DFT results

| formula | space group | system | functional | remark | result | experimental value |
|---|---|---|---|---|---|---|
| SnHg4S5 | P3m1 | - | PET-OMAD-S (machine-learned potential) | - | lowest zone-center optical phonon frequency (negative if imaginary) -37.66 1/cm | - |
| C₈H₃₂B₆CrO₂ | P2₁/c | at 3 GPa | DD-PBE0 | not the ground state; doubtful: the run may have ended in a false, metastable or unconverged electronic or spin state | largest local magnetic moment (spin contribution) 1.970 μB | - |
| CoTaTe₂ | P2₁/c | at 1.5 GPa | r2SCAN+D3(BJ) | - | a-axis length 8.020 angstrom; unit cell dimension b 6.228 angstrom; c-axis length 7.685 angstrom; ρ 9.550 g/cm^3; average nearest-neighbour interatomic distance 2.529 angstrom; shortest Co–X distance (X in the first shell) 2.459 angstrom | CoTaTe2 (P21/c): a = 8.152, b = 6.265, c = 7.795 Å (298 K, powder X-ray diffraction, on the paper's own axes) |
| ordered Ba₁.₅Ca₀.₅SnO₄ | P-3m1 | - | MACE-MPA-0 (machine-learned potential) | without LO-TO splitting | highest Γ-point phonon frequency 719 1/cm | - |
| Ba₂Cd₂Cu₂Te₅ | P1 | P1 order with 56% unlike pairs | hybrid DFT (HSE06) | doubtful: it includes the strain energy of another functional's geometry | relative energy vs. C2/m ordering 31.49 meV per atom | - |
| CuMgScZn | P-43m | - | DFT (r2SCAN) | - | ρ 4.835 g/cm^3; average nearest-neighbour interatomic distance 2.777 angstrom; a-axis length 6.481 angstrom | - |
| NiSb4Te7 | P-3m1 | at 8 GPa | PBEsol+DMFT | - | calculated bandgap energy 0.00 eV | - |
| Fe₆In₂Pb₃Sn | Imm2 | - | r2SCAN+rVV10 | not the ground state | calculated bandgap energy 0.00 eV | - |
| In3Al2N2Sb3 | R3m | - | DFT (r2SCAN) | - | formation energy 0.01 eV atom⁻¹ | - |
| PtU | Cmcm | - | DFT-PBEsol | doubtful: a label or description may not fit the structure that was computed | a-axis length 4.429 angstrom; unit cell dimension b 9.185 angstrom; c-axis length 3.973 angstrom; ρ 17.80 g/cm^3; average nearest-neighbour interatomic distance 2.619 angstrom; shortest U–X distance (X in the first shell) 2.619 angstrom | a = 3.703, b = 10.792, c = 4.391 Å (diffraction, on the paper's own axes) |
| CuNaPS₄ | I-4 | - | DFT (r2SCAN) | - | largest local magnetic moment (spin contribution) 0.360 μB | - |
| Ta3VRh2 | Fmm2 | - | DFT (LDA) | doubtful: it includes the strain energy of another functional's geometry | formation energy -0.18 eV atom⁻¹ | - |
| Sb₂Se₂Te | C2/m | - | HSE06+D3(BJ) | - | calculated bandgap energy 0.32 eV | - |
| Fe₆PdPt | Fm-3m | - | MACE-MPA-0 (machine-learned potential) | - | Voigt–Reuss–Hill shear modulus 44.05 GPa; aggregate Young's modulus Y (VRH) 120.7 GPa; elastic stiffness c11 175.8 GPa; elastic stiffness c12 145.2 GPa; elastic stiffness c44 86.21 GPa; ν (Hill average) 0.370 | - |
| Mg2C3 | Pnnm | at 3 GPa | mTASK | - | effective mass of electrons 0.46 mₑ | - |
| CrS | P6₃/mmc | +2.4% biaxial strain in the (0001) plane | WC | - | net spin moment 0.00 Bohr magnetons per atom | - |
| CoPd₃Ta₈ | P4/mmm | - | DFT-PBEsol | - | formation energy -0.19 eV atom⁻¹ | - |
| C₂N₂V₃Zr | P-6m2 | - | PBEsol+DMFT | - | long-time d-shell moment in the paramagnet (maximum over sites) 0.441 μB; largest equal-time local magnetic moment of any d shell 1.757 μB; ratio of the quasiparticle effective mass to the band mass 1.423 | - |
| ordered In₄PbAs₀.₅P₁.₅ | Pm | - | DFT (r2SCAN) | - | mean distance between the lead site and the 6 closest atoms 3.239 angstrom | - |
| Hf4MoIr3 | I4/mmm | - | MS1 | - | mean atomic volume 17.1 Å³/atom | - |
| Gd₂HfN₂S₂ | I4/mmm | - | MACE-MPA-0 (machine-learned potential) | - | lowest zone-center optical phonon frequency (negative if imaginary) -94.44 1/cm | - |
| ordered Sn₀.₆₂₅Si₀.₃₇₅ | P-4m2 | - | DFT (r2SCAN) | - | formation energy 0.15 eV atom⁻¹ | - |
| Fe₃Ge₂La | P6₃/mmc | no spin | DFT (r2SCAN) | - | mean atomic volume 16.1 Å³/atom | - |
| CuInSn | F-43m | +1% uniaxial strain along [100] | DFT (r2SCAN) | - | ρ 7.686 g/cm^3; average nearest-neighbour interatomic distance 2.743 angstrom; shortest Cu–X distance (X in the first shell) 2.743 angstrom; maximum distance from Cu to its first-shell neighbors 2.762 angstrom | - |
| LaSb | F-43m | - | hybrid DFT (HSE06) | - | calculated lowest direct band-gap energy E_dir 1.841 eV | - |
| C12H16NiO2S8 | P-1 | - | HSE06+D3(BJ) | - | mean atomic volume 12.0 Å³/atom | volume = 12.35 Å³/atom (150 K, diffraction) |
| Co₄InPd₅ | P4/mmm | - | MACE-MPA-0 (machine-learned potential) | - | Voigt–Reuss–Hill shear modulus 69.27 GPa; aggregate Young's modulus Y (VRH) 182.2 GPa; elastic stiffness c11 258.0 GPa; elastic stiffness c12 81.34 GPa; elastic stiffness c13 141.6 GPa; elastic stiffness c33 239.9 GPa | - |
| Au₄Ti | I4/m | - | DFT (LDA) | - | mean atomic volume 16.2 Å³/atom | - |
| F₆KMnNi | Imma | - | DFT (r2SCAN) | - | net spin moment 0.22 Bohr magnetons per atom | - |
| AuCuSO | R3m | - | DFT (r2SCAN) | - | mean atomic volume 17.6 Å³/atom | - |
| CsKNaYCl6 | F-43m | - | DFT (r2SCAN) | - | effective mass of electrons 1.50 mₑ | - |
| Al₄Ir₃Pt | R-3m | - | DFT-PBEsol | - | formation energy -0.86 eV atom⁻¹ | - |